First-principles data

DFT (r2SCAN) gives monoclinic Mo1 O6 Tl2 (C2/c) an energy of formation of -1.34 eV/atom.

a photovoltaic cell's simulation (drift-diffusion, with HSE06's gap and AMSET on r²SCAN's bands) predicts that tetragonal Cd2 Ge1 P4 Sn1 (I-4) has a cell efficiency under the laser at 450 nm of 34.0 %, a fill factor under the laser at 450 nm of 84 %, a short-circuit current per watt under the laser at 450 nm of 363 mA/W and an open-circuit voltage under the laser at 450 nm of 1.11 V.

r²SCAN+U predicts that monoclinic Na1 Ni1 O4 P1 (Cc) has a net moment of 0.00 μB/atom.

DFT (r2SCAN) predicts that monoclinic C2 V3 (C2/m) (spin polarization neglected) has a density of 5.78 g/cm³, a cohesive energy of 6.48 eV/atom and a states at Fermi level of 0.465 per eV per atom.

AFQMC on the volume (with the RPA's size correction) predicts that monoclinic Cd2 O3 Sr1 (C2/m) has a bulk modulus by AFQMC of 125 GPa, a volume by AFQMC of 14.13 Å³ per atom and a correction by AFQMC to the volume of -0.8 %.

r²SCAN linear response predicts that tetragonal Al2 Ca4 Cu3 Nd4 O16 (I4/mmm) (remark: above the gap, and may be far too high) has a magnon bandwidth by linear response of 604 meV.

r²SCAN+rVV10 predicts that rhombohedral S1 Sb2 Te2 (R-3m) has an energy of formation of -0.19 eV/atom.

Measurements on Cu3Nb2O8 (P-1) find an ordered moment of 0.89 μB (for Cu, the larger of two copper sites' moments, at 1.6 K, by neutron diffraction, on a powder). r²SCAN+U predicts that Cu3Nb2O8 (P-1) has a largest atomic moment of 0.71 μB, a magnetisation of 0.00 T and a lead of parallel spins over the best other order of -7 meV per magnetic atom.

r²SCAN+rVV10 predicts that triclinic Cr2 Ru1 S5 (P-1) has an energy of formation of -0.85 eV/atom.

DFT (r2SCAN) gives LaScHfO5 (P21/c) a volume of 12.4 Å³/atom.

r²SCAN+rVV10 predicts that K4Mo2O7(O2) (Cm) has a computed band gap of 3.55 eV.

DFT (r2SCAN) gives V2CoGeSb (P-6m2) a net moment of 0.00 μB/atom.